DFT results

crystal & space group & case & method & remark & result & lab value \\
\hline
ordered Mo$_{0.5}$W$_{0.5}$Co$_{2}$Ni & Cmmm & (010) biaxial strain, ε = +2.4% & BLYP & - & density of states within about 0.2 eV of the Fermi level 1.177 states/eV per atom & - \\
CuNaRbP & P2$_{1}$/m & - & r2SCAN & - & volume 25.8 Å³/atom & - \\
Mn$_{3}$P & Cmcm & -1.6% [010] uniaxial strain & PBEsol & - & net magnetic moment 0.35 μB/atom & - \\
Ti2Rh2MgZn & C2/m & - & r2SCAN & - & reflectance at 589 nm 51.95 %; refractive index at 589 nm 3.323; extinction coefficient at 589 nm 2.996; refractive index at 193 nm 1.123; extinction coefficient at 193 nm 2.041 & - \\
TaTiPtSe6 & Cm & at 2 GPa & r2SCAN+rVV10 & - & volume 21.4 Å³/atom & - \\
Al$_{3}$CoNi$_{2}$ & P4/mmm & at the lattice parameters of Pt$_{2}$CoAl$_{3}$ & r2SCAN & - & density of states within about 0.2 eV of the Fermi level 0.453 states/eV per atom; shear modulus (Hill average) 59.99 GPa; Young's modulus (Hill average) 148.2 GPa; elastic constant C11 205.6 GPa; elastic constant C12 29.81 GPa; elastic constant C13 74.74 GPa & - \\
Al$_{4}$MoNb$_{3}$ & Fmm2 & - & LDA & - & density of states within about 0.4 eV of the Fermi level 0.697 states/eV per atom & - \\
LaF3 & P63/mmc & - & revM06 & - & calculated smallest direct gap 11.96 eV & LaF3 (P-3c1): optical gap 10.1 eV (295 K, synchrotron VUV absorption edge) \\
Pd$_{5}$Ti$_{3}$ & P4/mmm & - & rev-vdW-DF2 & - & density of states within about 0.2 eV of the Fermi level 0.700 states/eV per atom & - \\
SrCu2O2 & I41/amd & - & evGW0@r2SCAN & - & calculated smallest direct gap 2.686 eV & band gap 3.3 eV (tetragonal, direct) \\
Au$_{2}$In$_{3}$P$_{5}$ & P4/mmm & - & PET-OMat-S (machine-learned potential) & - & volume 21.7 Å³/atom & - \\
AlCu$_{2}$Ag & Pm & +2.4% [010] uniaxial strain & r2SCAN & - & lattice constant a 4.469 Å; lattice constant b 2.846 Å; lattice constant c 8.972 Å; density 7.853 g/cm³; mean distance to the nearest neighbour 2.570 Å; shortest distance from Cu to its first shell of neighbours 2.508 Å & - \\
In$_{2}$CO & R$\bar{3}$m & - & r2SCAN & - & formation energy -0.20 eV/atom & - \\
C$_{4}$H$_{5}$N$_{3}$O$_{2}$ & P1 & +2% [010] uniaxial strain, lateral dimensions fixed & HSE06+BSE & - & binding energy of the lowest direct exciton 2.768 eV; energy of the lowest bright exciton 2.246 eV & - \\
ordered Zr$_{0.5}$Ti$_{0.5}$O$_{2}$ & I4$_{1}$md & - & PBEsol & doubtful & static dielectric constant 231.8 & Zr0.5Ti0.5O2 (alloy, Pbcn): static permittivity 46 (293 K, capacitance bridge at 1 kHz) \\
HfSi$_{3}$C$_{4}$ & Amm2 & Amm2-ordered & M06-HF & - & calculated band gap 6.70 eV & - \\